Simulation summary

AgGaTeSe (I2_12_12_1)
functional: r²SCAN+rVV10
volume per atom: 27 Å^3/atom

AlGeSe (R-3m)
functional: r²SCAN+rVV10
volume per atom: 24 Å^3/atom

K2Li2CuGaSe4 (Ibam)
functional: HSE06
volume per atom: 24 Å^3/atom

AgBi5Ta4O18 (Cm)
functional: HSE06
computed direct band gap: 4.14 eV
computed electronic band gap Eg with SOC included: 3.55 eV
crystal density: 9.32 g/cm^3
ΔE vs. competing phases: 20 meV atom⁻¹

Mn2Sc2O7 (Fd-3m)
functional: r²SCAN
site magnetic moment (max.): 2.54 Bohr magnetons
magnetization: 0.64 T
ferromagnetic stabilization energy relative to the lowest competing magnetic order: 1 meV per magnetic atom

TiPd8 (I4/mmm), (411) facet
functional: r²SCAN
work function φ: 4.8 eV

Sc3SiC (Cmcm)
functional: r²SCAN
crystal density: 3.36 g/cm^3
ΔE vs. competing phases: 50 meV atom⁻¹
crystal binding energy relative to isolated atoms: 5.60 eV atom⁻¹
DOS at the Fermi level: 0.44 per eV per atom

Pt8CuAg13Au2 (Cm), (001) facet
functional: r²SCAN
E_surf: 1.1 J/m2

Nb15VMn16 (Fm-3m)
functional: r²SCAN
volume per atom: 14 Å^3/atom

NaSiBO4 (P1), element: Na
functional: r²SCAN
Eb of the most loosely bound Na atom: 5.24 eV
potential vs. Na metal for removing the least tightly bound Na atom: 5.24 V
volume occupied by the most loosely bound sodium atom: 0.4 Å³
change in total magnetic moment of the cell on removing one Na atom: 1 Bohr magnetons
V_onset for Na extraction: 5.24 V

ScInSe3 (Cmc21)
functional: DD-r²SCANH with spin-orbit coupling
minimum direct energy gap less the fundamental gap with the dielectric-dependent hybrid DD-r²SCANH: 0.13 eV

Pt3PbSb2 (Cmcm)
functional: r²SCAN
rigidity modulus: 34 GPa
E-modulus: 94 GPa

In2Te2S (Imm2)
functional: HSE06
computed direct band gap: 1.82 eV

CuSiO3 (P-1), (001) facet
functional: r²SCAN+U+rVV10
IP: 7.5 eV

Zr3H5 (C2/m), (001) surface
functional: r²SCAN
work function φ: 3.6 eV

Pr2TeSe2 (I-42d)
functional: r²SCAN+rVV10, with faces that a learned potential relaxed and DFT didn't
nanoparticle formation energy ΔEf at a size of 5 nm, using slab models relaxed only with a machine-learned interatomic potential: -1.872 eV atom⁻¹

Ca7Mn16BeAs16 (Pm)
functional: r²SCAN
site magnetic moment (max.): 4.24 Bohr magnetons
magnetization: 0.00 T
ferromagnetic stabilization energy relative to the lowest competing magnetic order: -321 meV per magnetic atom

LaYO3 (Cm)
functional: HSE06
computed band gap Eg: 5.1 eV

MgTiO3 (P2_1/c)
functional: r²SCAN
K0: 177 GPa
observed: MgTiO3 (R-3): bulk modulus = 161 GPa (single crystal, high-pressure single-crystal X-ray diffraction)

SrLaGaO4 (Cmcm), Hf_Ga
functional: a hydrogen-like model (on r²SCAN's band mass)
remark: a hydrogen-like estimate
donor level below the CBM (HSE06): 0.00 eV
HSE06 ionization energy of the deepest defect level, measured from the nearer band edge: 0.00 eV

Ti7Ta2O7N2 (Amm2), (110) facet
functional: r²SCAN
E_surf: 2.0 J/m2

LiZr7Zn8 (P4/mmm)
functional: r²SCAN
rigidity modulus: 41 GPa
E-modulus: 107 GPa

orthorhombic LaTaO4
functional: r²SCAN, of the electrons alone, at long wavelengths
n_max − n_min: 0.068
RI: 2.166

Pt7Te (Fm-3m), (100) facet
functional: r²SCAN+rVV10
work function φ: 5.1 eV